Crystal & Symmetry & System & experimental value & Functional & Remark & Result \\
\hline
Cr$_{4}$SeS$_{5}$ & C2 & - & - & HSE06 hybrid DFT & - & largest atomic moment 2.87 μB; magnetisation 0.80 T; lead of parallel spins over the best other order 27 meV per magnetic atom \\
CrSeBr & Pmmn & - & - & r²SCAN+rVV10 fit to orders, Monte Carlo & - & Curie temperature by the fit to orders 195 K \\
Cu3O4 & Fm-3m & - & - & SCAN & - & volume 12.4 Å³/atom \\
Heusler Co2TiAl & Fm-3m & - & - & DFT (PBEsol) & - & density 6.69 g/cm³; energy above competing phases -76 meV/atom; states at Fermi level 0.43 per eV per atom \\
Co$_{6}$Pd$_{3}$C (cobalt palladium carbide) & P6$_{3}$/mmc & - & - & r2SCAN meta-GGA & - & shear modulus 44 GPa; Young's modulus 122 GPa \\
intermetallic Nb$_{5}$Fe$_{3}$ & Im$\bar{3}$m & - & - & r2SCAN meta-GGA & - & volume 15.6 Å³/atom \\
Zn$_{2}$Ga$_{2}$Al$_{2}$As$_{4}$SeS & P3m1 & - & - & HSE06 hybrid DFT & - & magnetic moment 0.00 μB/atom \\
LiMnSBr & Pmn21 & - & - & r²SCAN+U+rVV10 & - & magnetic moment 0.00 μB/atom \\
NbFeB$_{2}$ (niobium iron boride) & Pnma & - & - & r2SCAN meta-GGA & - & volume 10.1 Å³/atom \\
AlSnNbO$_{6}$ (aluminum tin niobium oxide) & P2 & without spin polarization & - & r²SCAN+U+rVV10 & - & volume 10.6 Å³/atom \\
Ca$_{3}$Fe$_{2}$(SeO$_{3}$)$_{6}$ & R$\bar{3}$c & - & - & r²SCAN+U & - & gain of the lowest order found, collinear or not, over the try's own 0.0 meV per magnetic atom; gain of a non-collinear order with the crystal held 0.0 meV per magnetic atom; gain of a non-collinear order over the lowest collinear one 0.0 meV per magnetic atom; gain of a non-coplanar order over the lowest flat or collinear one 0.0 meV per magnetic atom; lead of the lowest order, collinear or not, over parallel spins 3 meV per magnetic atom; magnetisation with spins free to turn 0.00 T \\
Ru$_{2}$SiO$_{7}$ & P2$_{1}$ & - & - & r²SCAN+rVV10 & - & calculated band gap 0.16 eV \\
intermetallic Y$_{5}$Fe$_{2}$Ni & P3m1 & - & - & r2SCAN meta-GGA & - & density 4.89 g/cm³; energy above competing phases 157 meV/atom; cohesive energy 4.27 eV/atom; states at Fermi level 0.75 per eV per atom \\
intermetallic Mo$_{2}$CoNiPt$_{3}$ & Cm & - & - & r2SCAN meta-GGA & - & magnetic moment 0.00 μB/atom \\
MnFe$_{3}$In$_{4}$O$_{12}$ (manganese iron indium oxide) & Pmma & - & - & r²SCAN+U+rVV10 & - & volume 11.7 Å³/atom \\
intermetallic Mn$_{4}$Ir$_{3}$Ga & I$\bar{4}$m2 & (112) surface plane & - & r2SCAN meta-GGA & - & surface energy 1.99 J/m2 \\
intermetallic CaTi$_{5}$Ag & P2$_{1}$/m & - & - & r2SCAN meta-GGA & - & volume 20.4 Å³/atom \\
Mo$_{5}$S$_{12}$ (molybdenum sulfide) & P622 & - & - & HSE06 hybrid DFT & - & calculated least direct gap 1.11 eV; calculated band gap with spin-orbit coupling 0.89 eV \\
Ni$_{3}$InP$_{5}$ (nickel indium phosphide) & Pmn2$_{1}$ & - & - & r²SCAN+rVV10 & - & magnetic moment 0.00 μB/atom \\
LaBiZnO$_{4}$ (lanthanum bismuth zinc oxide) & Ama2 & - & - & the learned potential PET-MAD, at its own relaxed structure and not DFT's & - & volume in a learned potential, at its own relaxed structure 14.96 Å³ per atom; formation energy in a learned potential, at its own relaxed structures -2.147 eV per atom; energy above rivals in a learned potential, at its own relaxed structures 146 meV per atom \\
InIrO (indium iridium oxide) & P$\bar{3}$ & - & - & r2SCAN meta-GGA & - & formation energy -0.83 eV/atom \\
intermetallic W$_{2}$Co$_{3}$Be & P6$_{3}$/mmc & - & - & r2SCAN meta-GGA & - & largest atomic moment 1.83 μB; magnetisation 0.98 T; size of the spin polarisation at Fermi level 34 %; lead of parallel spins over the best other order 21 meV per magnetic atom \\
CoFe$_{3}$Sc$_{3}$SnO$_{12}$ & P6$_{3}$mc & - & - & r²SCAN+U & - & volume 11.3 Å³/atom \\
orthorhombic NdFeO$_{3}$ & - & - & formation enthalpy = -1358 kJ/mol (298.15 K, solid-state electrochemical cells and DSC) & r²SCAN+U & - & formation energy -2.81 eV/atom \\
MoSi$_{2}$O$_{7}$ & P4bm & - & - & r²SCAN+rVV10 & - & calculated band gap 2.80 eV \\
Nb$_{2}$V$_{9}$SiB$_{6}$ & P4/mcc & - & - & r2SCAN meta-GGA & - & formation energy -0.67 eV/atom \\
ReMnGe2 & P63/mmc & - & - & r2SCAN meta-GGA & the magnetic order is undecided & largest atomic moment 3.13 μB; magnetisation 0.57 T; size of the spin polarisation at Fermi level 34 %; lead of parallel spins over the best other order 4 meV per magnetic atom \\
YZnGaO$_{4}$ (yttrium zinc gallium oxide) & P4$_{1}$22 & - & - & r2SCAN meta-GGA & - & volume 12.1 Å³/atom \\
Ta$_{7}$BiP (tantalum bismuth phosphide) & P4/nmm & - & - & r²SCAN+rVV10 & - & volume 18.6 Å³/atom \\
CuSc$_{3}$O$_{6}$ (copper scandium oxide) & Cmmm & - & - & r2SCAN meta-GGA & - & magnetic moment 0.00 μB/atom \\
LaHfO$_{2}$(AsO$_{4}$) & Pc & - & - & r²SCAN+rVV10 & - & volume 12.6 Å³/atom \\
Sr$_{4}$SiSe$_{2}$ & P2$_{1}$/m & - & - & r2SCAN meta-GGA & - & formation energy -1.49 eV/atom \\